Computed values

When monoclinic Mn<sub>4</sub>Hg<sub>2</sub>SeTe<sub>5</sub> (Cm, no. 8) is calculated with r2SCAN, the net spin moment is 1.67 μB/atom.
When orthorhombic HgB<sub>4</sub>O<sub>7</sub> (Cmcm, no. 63) is calculated with MS1, the V/N is 8.4 Å^3/atom.
We ran PBEsol on Na3Mn2SbO6 (C2/m) and found that its formation enthalpy is -1.61 eV per atom.
When Mo10Fe4Al (Amm2) is calculated with PBE, the unit-cell edge length a is 4.911 Å, the lattice parameter b is 13.23 Å and the cell parameter along the c axis is 13.23 Å.
When monoclinic Li<sub>7</sub>Mg<sub>5</sub>Ni<sub>4</sub>Ag<sub>2</sub> (Cm, no. 8) is calculated with r2SCAN+SOC, the electronic density of states near the Fermi level (within about 0.4 eV) is 0.397 states/eV per atom.
Measurements on Ni0.75Pd0.25 (alloy, Fm-3m) find a saturation moment per atom of 0.59 μB. We ran r2SCAN on orthorhombic Ni<sub>3</sub>Pd (Imm2, no. 44) and found that its net spin moment is 0.65 μB/atom.
We ran HSE06 on Pt5Au (Cmmm) and found that its theoretical energy gap is 0.00 eV.
When orthorhombic Rh<sub>2</sub>Cu<sub>7</sub> (Fmmm, no. 69) is calculated with HSE06, the formation enthalpy is 0.03 eV per atom.
When cubic ZnRhTe (F-43m, no. 216) is calculated with vdW-DF2 (remark: doubtful: the k-mesh, or the interpolation on it, may be too coarse), the electronic density of states near the Fermi level (within about 0.2 eV) is 0.627 states/eV per atom.
We ran r2SCAN on Ba2LaRuO6 (R-3) (+1% uniaxial strain along [0001]) and found that its net spin moment is 0.30 μB/atom.
We ran SOGGA on TiV2CrN4 (Imma) (Imma order with 46% unlike pairs) and found that its net spin moment is 0.29 μB/atom.
We ran rev-vdW-DF2 on trigonal HfNbS<sub>3</sub>Te (P3m1, no. 156) and found that its V/N is 22.1 Å^3/atom.